With DFT-PBEsol, we obtain for monoclinic Ba2LiCuAs2 (C2/m) (1/1 superlattice) an E_form of -0.74 eV/atom.
With DFT-PBEsol, we obtain for trigonal Ir2Pb3 (P-3m1) a bulk elastic modulus of 116 GPa.
Calculations on L10 titanium monoaluminide with DFT-r2SCAN yield a density of states within about 0.4 eV of the Fermi energy of 0.813 states/eV per atom, a polycrystalline shear modulus in the Voigt-Reuss-Hill approximation of 77.28 GPa, a modulus of elasticity (Hill average) of 191.2 GPa, a second-order elastic constant C11 of 211.5 GPa, a second-order elastic constant C12 of 64.14 GPa and a second-order elastic constant C13 of 88.92 GPa. In the lab, TiAl (γ, P4/mmm) shows a shear modulus of 75.7 GPa (298 K) and a Young's modulus of 185 GPa (298 K).
With DFT-PBEsol, we obtain for cubic PtIn2 (Fm-3m) an E_form of -0.48 eV/atom.
With DFT (LDA), we obtain for Fe6SiGe (P-4m2) (2 + 2 superlattice) a magnetic moment per atom of 1.42 μ_B/atom.
With PET-OMAD-S (machine-learned potential), we obtain for Y2C3N6 (C2/m) a polycrystalline shear modulus in the Voigt-Reuss-Hill approximation of 44.73 GPa, a modulus of elasticity (Hill average) of 117.5 GPa, a Poisson's ratio (Voigt–Reuss–Hill average) of 0.313, a polycrystalline longitudinal sound velocity of 6.763 km/s, an aggregate shear-wave velocity VS of 3.526 km/s and a ΘD (elastic) of 506.1 K.
Calculations on tetragonal Pt2NiGa (I4/mmm) with DFT-PBEsol yield a density of states within about 0.4 eV of the Fermi energy of 0.996 states/eV per atom, an electron spin polarization in an energy window around EF of -22.38 %, a polycrystalline shear modulus in the Voigt-Reuss-Hill approximation of 74.25 GPa, a modulus of elasticity (Hill average) of 201.3 GPa, a second-order elastic constant C11 of 307.4 GPa and a second-order elastic constant C12 of 199.7 GPa.
Calculations on orthorhombic TiNb2 (Cmcm) with PET-OMat-S (machine-learned potential) yield an E_form of 0.04 eV/atom.
With DFT (LDA), we obtain for hexagonal RbZnP (P6_3/mmc) an E_form of -0.46 eV/atom.
With DFT-PBEsol, we obtain for monoclinic Zr2PtCo3Si2Ge2 (Pm) (2/2 superlattice) a cell volume per atom of 14.3 Å³/atom.
Calculations on TaNbIr6 (P-3m1) (2 + 2 superlattice) with LAK yield a density of states within about 0.4 eV of the Fermi energy of 0.353 states/eV per atom.
With AM05, we obtain for yuanjiangite (AuSn) a density of states within about 0.4 eV of the Fermi energy of 0.334 states/eV per atom.
With DFT-r2SCAN, we obtain for hexagonal ZrTiTe2 (P-6m2) (4/4 superlattice) a reflectance at 589 nm of 44.54 %, a refractive index at 589 nm of 3.379, an extinction coefficient κ (λ = 589 nm) of 2.280, a refractive index at 193 nm of 1.853 and an extinction coefficient κ (λ = 193 nm) of 2.198.
With SevenNet-0 (machine-learned potential), we obtain for trigonal LuScCu2Si2 (P-3m1) (1/1 superlattice) a polycrystalline shear modulus in the Voigt-Reuss-Hill approximation of 35.05 GPa, a modulus of elasticity (Hill average) of 93.36 GPa, a highest zone-center phonon frequency of the computed cell of 295.8 cm⁻¹, a Poisson's ratio (Voigt–Reuss–Hill average) of 0.332, a polycrystalline longitudinal sound velocity of 4.561 km/s and an aggregate shear-wave velocity VS of 2.288 km/s.
With r2SCAN+D4, we obtain for monoclinic Zn2GaMg (C2/m) a density of states within about 0.4 eV of the Fermi energy of 0.300 states/eV per atom.
Calculations on hexagonal bismuth indate (P6_3/mmc) with DFT-PBEsol yield a cell volume per atom of 15.2 Å³/atom. When BiInO3 (Pna21) is measured, the volume is 13.99 Å³/atom (diffraction).